DFT results

PBE run on Ga2AgNi (Amm2) finished: calculated density = 7.348 g/cm^3, avg. NN distance rNN = 2.516 Å, cell parameter a = 4.038 Å, unit-cell parameter b = 2.702 Å, c = 12.68 Å, average distance from the Ni site to its 8 nearest neighbors = 2.517 Å
PBEsol run on Co3Ti3Ge2Si (P-62m) finished: cell parameter a = 6.078 Å, c = 3.658 Å, calculated density = 7.006 g/cm^3, avg. NN distance rNN = 2.420 Å, shortest center-to-vertex distance in the Ti coordination polyhedron = 2.575 Å, maximum distance from Ti to its first-shell neighbors = 3.140 Å
PET-OMat-S (machine-learned potential) run on PbCdSeTe (R3m), -1.6% uniaxial strain along [0001] finished: lowest Γ-point phonon frequency excluding acoustic modes (imaginary reported as negative) = 46.26 cm-1
PBE+D3(BJ) run on InSb3STe2Se3 (Cm) finished: volume per atom = 28.1 Å³ per atom
PBEsol run on AuCr2 (I4/mmm), with the lattice vectors of Cr2Tl finished: mean density of states in a window of roughly ±0.2 eV centred on EF = 1.324 states/eV per atom, average electron speed at the Fermi level = 2.561 10⁵ m/s
GFN1-xTB (tight binding) run on Pd (Fm-3m), ε_biax = +2% in the (001) plane, all other strains zero finished: strain energy per atom = 12.34 meV per atom, average in-plane stress (tensile positive) = 5.401 GPa
PBE run on half-Heusler ZnLiP, ε_biax = +2% in the (001) plane, all other strains zero finished: calculated bandgap = 1.25 eV [measured: unstrained ZnLiP (F-43m): band gap = 2.04 eV (optical measurement at room temperature)]
PBE run on GeSi2O6 (C222), +2% uniaxial strain parallel to [100] finished: strain energy per atom = 2.114 meV per atom, uniaxial tensile stress (negative in compression) = 2.346 GPa
MACE-MPA-0 (machine-learned potential) run on Ti2Hf2C3N (R3m) finished: volume per atom = 11.2 Å³ per atom
PBEsol run on ordered Mg0.25Cd0.25Zn0.5Te (Cm), +0.75% biaxial strain parallel to (001) finished: strain energy per atom = 0.576 meV per atom, average in-plane stress (tensile positive) = 0.455 GPa
WC run on Cu2O (Pn-3m) finished: volume per atom = 12.7 Å³ per atom [measured: volume = 12.97 Å³/atom (diffraction)]
LDA run on CdSnSeTe (Pm) finished: lowest Γ-point phonon frequency excluding acoustic modes (imaginary reported as negative) = 30.96 cm-1
PBE run on Ti3NbSi3Ge (Pm) finished: mean density of states in a window of roughly ±0.2 eV centred on EF = 0.584 states/eV per atom
PBE run on Nb2Ta2CN3 (P4/mmm), at 4 GPa finished: mean density of states in a window of roughly ±0.2 eV centred on EF = 0.471 states/eV per atom
PBEsol run on rutile VO2 (P42/mnm) finished: mean density of states in a window of roughly ±0.2 eV centred on EF = 0.504 states/eV per atom, spin polarisation near the Fermi level = 82.57 %, largest single-site spin moment (m_max) = 1.013 μB
PBE run on CsCl-type CsH (Pm-3m), under +1.5% shear between [110] and [001] finished: lowest Γ-point phonon frequency excluding acoustic modes (imaginary reported as negative) = 268.5 cm-1, relative permittivity εr (electronic contribution, averaged over directions) = 3.567